DFT results

formula & space group & system & lab value & method & result \\
\hline
VFe2Ag3O6 & C2/m & - & - & DFT (r2SCAN) & net magnetic moment 0.0 μB/atom \\
SnSe2O6 & Pa-3 & +1.5% uniaxial strain along [001], other dimensions held & - & HSE06@PBE & theoretical smallest direct gap 4.656 eV \\
CuTa & P-6m2 & - & - & MACE-MPA-0 (machine-learned potential) & lowest optical phonon at the zone centre (negative if imaginary) 69.41 cm⁻¹ \\
TaFeCa4O8 & Cmmm & - & - & SevenNet-l3i5 (machine-learned potential) & volume 13 Å³/atom \\
GeSbCl & P3m1 & on the lattice of SnSbCl & - & DFT (PBE) & density of states within about 0.2 eV of the Fermi level 0.313 states/eV per atom; mean Fermi velocity 3.651 10⁵ m/s \\
B32 CdLi & - & - & - & DFT (r2SCAN) & density of states within about 0.2 eV of the Fermi level 0.315 states/eV per atom; mean Fermi velocity 10.88 10⁵ m/s \\
BaLiAs & P-6m2 & -1.2% (0001) biaxial strain & - & SevenNet-l3i5 (machine-learned potential) & lowest optical phonon at the zone centre (negative if imaginary) 63.27 cm⁻¹ \\
Bi-V & - & - & - & DFT (r2SCAN) & density of states within about 0.2 eV of the Fermi level 0.634 states/eV per atom; mean Fermi velocity 13.94 10⁵ m/s \\
TiO2 & P3_221 & - & TiO2 (P42/mnm): volume 10.40 Å³/atom (diffraction) & PBE+U & volume 20 Å³/atom \\
Mo5Ti & P4/mmm & -2% [100] uniaxial strain & - & DFT (PBE) & lattice constant c 9.578 Å; density 9.318 g/cm³; mean distance to the nearest neighbour 2.718 Å; shortest distance from Mo to its first shell of neighbours 2.704 Å; longest distance from Mo to its first shell of neighbours 2.753 Å; mean transverse strain 0.547 % \\
In5S5Cl & P2_1/m & - & volume 23.65 Å³/atom (diffraction) & DFT (PBE) & volume 25 Å³/atom \\
SnCdSeTe & P4/mmm & - & - & DFT (PBEsol) & volume 27 Å³/atom \\
Ta2MoWS8 & P3m1 & under 3 GPa pressure & - & PBE+D3(BJ) & volume 17 Å³/atom \\
Hf3ZrS8 & P-4m2 & - & - & hybrid DFT (HSE06) & theoretical band gap 1.6 eV \\
PbTiO2S & P4/mmm & at 5 GPa & - & hybrid DFT (HSE06) & theoretical smallest direct gap 0.628 eV \\
LiFeP2O7 & P21 & -3% biaxial strain in the (001) plane & unstrained LiFeP2O7 (P21): volume 11.51 Å³/atom (diffraction) & CHGNet 0.3.0 (machine-learned potential) & volume 12 Å³/atom \\
TaYO4 & Cmmm & lattice parameters set to ScTaO4 values & - & DFT (PBE) & lowest optical phonon at the zone centre (negative if imaginary) -116.6 cm⁻¹; mean electronic relative permittivity 4.850; long-wavelength refractive index (mean over directions) 2.202 \\
h-ScN & - & from an initial WZ structure & ScN (Fm-3m): volume 11.39 Å³/atom (diffraction) & PET-OMat-S+D3(BJ) (machine-learned potential) & volume 13 Å³/atom \\
Cd5SSe2Te2 & R3m & -3% biaxial strain in the (0001) plane & - & DFT (PBE) & energy relative to the unstrained cell 14.29 meV/atom; mean in-plane stress, positive in tension -2.321 GPa \\
ZrSi2C3 & P3m1 & - & - & DFT (PBEsol) & formation energy 0.0 eV/atom \\
HfWSe4 & P3m1 & - & - & rev-vdW-DF2 & formation energy -0.8 eV/atom \\
IrCs2Cl6 & Fm-3m & - & - & hybrid DFT (HSE06) & net magnetic moment 0.1 μB/atom \\
LuYO3 & R-3c & - & - & HSE06+D3(BJ)-ATM & theoretical band gap 4.9 eV \\
Ti & Im-3m & - & volume 17.68 Å³/atom (298 K, diffraction) & DFT (PBEsol) & volume 17 Å³/atom \\